Calculated properties

Sn2GeSe3 (P-3m1), ε_biax = -1.5% in the (10-10) plane; PBE; atomic volume 25.8 Å3/atom
ordered Hf0.5Zr0.25Ti0.25S2, 2D sheet; r²SCAN; computed smallest direct gap 0.918 eV
B2NP (P3m1); TPSS; computed smallest direct gap 1.218 eV
Pt2GaSb (Pmn21); LDA; electronic DOS in a window of about ±0.2 eV centered on the Fermi energy 0.258 states/eV per atom
beta-quartz GeO2; TPSS (remark: doubtful: it includes the strain energy of another functional's geometry); formation energy from the elements -1.64 eV per atom; vs experimental value: GeO2 (phase not stated): formation enthalpy = -580 kJ/mol (298 K)
h-WO3 (P6/mmm); PBE; Voigt–Reuss–Hill shear modulus 113.5 GPa; E_VRH 280.6 GPa; relative energy vs. the P4/ncc polymorph 33.41 meV atom⁻¹; ν (Hill average) 0.236; polycrystalline longitudinal sound velocity 7.226 km/s
Pr2CN2O2 (P-3m1); PBE; electronic DOS in a window of about ±0.2 eV centered on the Fermi energy 1.253 states/eV per atom; spin polarisation in the vicinity of the Fermi level 100 %; maximum site-projected spin moment 2.120 Bohr magnetons
InAlN2 (R3m), at 1.5 GPa; LDA; computed smallest direct gap 0.899 eV; vs experimental value: Al0.5In0.5N (alloy, wurtzite, P63mc): optical gap = 2.56 eV (film, sputtered on sapphire, degenerate n-type 10^20-10^21 cm-3, Burstein-Moss shifted)
Cu4SbCo3O8 (R-3m); PBE+U; atomic volume 12.2 Å3/atom
ReSSe (R3m); MS2; electronic DOS in a window of about ±0.2 eV centered on the Fermi energy 0.678 states/eV per atom; average v_F 3.585 10⁵ m/s
BaMgSe2 (R-3m); PBEsol (remark: without LO-TO splitting); highest Γ-point phonon frequency 235 cm-1
PbGeSi4 (Imm2); PBEsol; atomic volume 23.2 Å3/atom
Zn2Mg2OF6 (Pmmn); PBE+D3(BJ); electron band mass 0.44 m₀
Ti6HfN7 (I4/mmm), ε_biax = +2% in the (001) plane; GFN1-xTB (tight binding); E_strain 10.31 meV atom⁻¹; direction-averaged in-plane stress σ_ip (positive for tension) 7.637 GPa
BaPbTi2O6 (P4/mmm); PET-OMat-S (machine-learned potential); atomic volume 12.8 Å3/atom
ordered Sr0.5Ca0.5ZrO3 (Cmmm); r2SCAN+rVV10; computed electronic band gap 3.77 eV
PtNbTe4 (P2/m), 4.5 GPa; r2SCAN+D3(BJ); computed electronic band gap 0.00 eV
YGaIn2N4 (Pm), 6 GPa; PBEsol; electron band mass 0.13 m₀
VN (P-6m2), fixed TaN cell; PET-OMAD-S (machine-learned potential); lowest ω_opt(Γ) (< 0 if imaginary) 261.8 cm-1
HfVO4 (Pmc21), -0.5% uniaxial strain along [001]; MACE-MPA-0 (machine-learned potential); atomic volume 18.9 Å3/atom
half-Heusler SnPtTh; SCAN (remark: doubtful); orientationally averaged effective hole mass (harmonic average) 0.154 m₀
cubic HfO2 (Fm-3m); r²SCAN (remark: doubtful: it includes the strain energy of another functional's geometry); formation energy from the elements -3.73 eV per atom; vs experimental value: HfO2 (monoclinic, P21/c): formation enthalpy = -1144.7 kJ/mol (298 K)
PdIrFe2 (P4/mmm), ε_biax = -1.6% in the (001) plane; r²SCAN; computed electronic band gap 0.00 eV
Ga3Ni2Y (P6/mmm); PBE; atomic volume 16.1 Å3/atom
CuLiB2C2 (P-3m1); PBE; atomic volume 7.9 Å3/atom
ordered Ta1.5Nb0.5CN (P3m1), [0001] axis strained by +2%, remaining dimensions unchanged; PBE; average nearest-neighbor distance ⟨d_NN⟩ 2.069 Å; shortest Ta nearest-neighbour distance 2.055 Å; longest center-to-vertex distance in the Ta coordination polyhedron 2.124 Å
delta-MoN (P6_3mc), ε_biax = +1.6% in the (0001) plane; r²SCAN; cell parameter a 5.841 Å; lattice parameter c 5.585 Å; ρ_calc 8.851 g cm⁻³; average nearest-neighbor distance ⟨d_NN⟩ 2.150 Å; shortest Mo nearest-neighbour distance 2.139 Å; longest center-to-vertex distance in the Mo coordination polyhedron 2.236 Å; vs experimental value: unstrained MoN (hexagonal delta, P63mc): a = 5.742, c = 5.619 Å (powder XRD); unstrained MoN (phase not stated): density = 9180 kg/m³
PtMoS4, 2D sheet; LDA; work function φ 5.47 eV
Ta2Nb2CN3 (I4/mmm), at 10 GPa; LAK; computed electronic band gap 0.00 eV
Ca4ZnO5 (R-3m); PW91; electron band mass 0.55 m₀
Mo2WTaS8 (P3m1); rev-vdW-DF2; ρ_calc 6.171 g cm⁻³; average nearest-neighbor distance ⟨d_NN⟩ 2.428 Å; cell parameter a 3.207 Å; lattice parameter c 24.56 Å; ⟨d⟩ from the S site to its 3 NNs 2.428 Å
Janus SnSSe, ε_biax = +0.5% in the (0001) plane; PBE+D3(BJ); strain perpendicular to the (0001) plane -0.492 %